Compound; Symmetry; System; Functional; Remark; net magnetization [Bohr magnetons per atom]; experiment
sodium lithium chromium fluoride (NaLiCr2F8); Immm; +2.4% biaxial strain parallel to (100), zero out-of-plane strain; DFT-PBEsol; -; 0.50; -
strontium iron tantalum oxide (Sr2FeTaO6); P4/mmm; +0.8% [100] uniaxial strain; DFT-PBEsol; -; 0.35; -
cobalt gallium germanide (Co4GaGe3); R3; -; optB88-vdW; -; 0.13; -
MnAl4 intermetallic; Im-3m; -; DFT-PBE; -; 0.00; -
PdNi intermetallic; P-6m2; -; DFT (LDA); -; 0.53; -
niobium titanium oxide (NbTi3O8); C2/m; +1.2% [100] uniaxial strain; DFT-PBE; -; 0.04; -
Ru5Co2MnNi2 intermetallic; P4/mmm; with the lattice vectors of Fe5Co2MnNi2; DFT-PBEsol; -; 0.53; -
chromium niobium sulfide (CrNbS4); -; ultrathin sheet, with the lattice vectors of CrNbSe4; HSE03; -; 0.49; -
Li2MnFeO4; P2; +1.5% uniaxial strain along [010], other dimensions held; optB88-vdW; -; 0.00; -
silver chromium selenide (AgCrSe2); R-3m; with the lattice vectors of NaCrSe2; DFT-PBE; -; 0.75; unstrained AgCrSe2 (hexagonal delafossite-type, polar R3m): saturation moment per atom = 0.7 μB (single crystal, in a saturating field, pulsed-field magnetization)
BaY2MnO5; I4/mcm; -; DFT-r2SCAN; -; 0.00; -
FeCoPdCu intermetallic; Pmmm; ε_biax = +1.5% in the (001) plane; LAK; -; 1.35; -
Heusler Co2FeIn; -; -; DFT-PBEsol; -; 1.28; -
NiAs-type CrTe; P6_3/mmc; -; DFT-PBE; -; 1.95; saturation moment per atom = 1.23 μB (NiAs type)
barium ruthenium titanium oxide (Ba3RuTi2O9); P4/mmm; -; LAK; doubtful; 0.14; -
AgCuCoSn intermetallic; F-43m; -; DFT-PBEsol; -; 0.16; -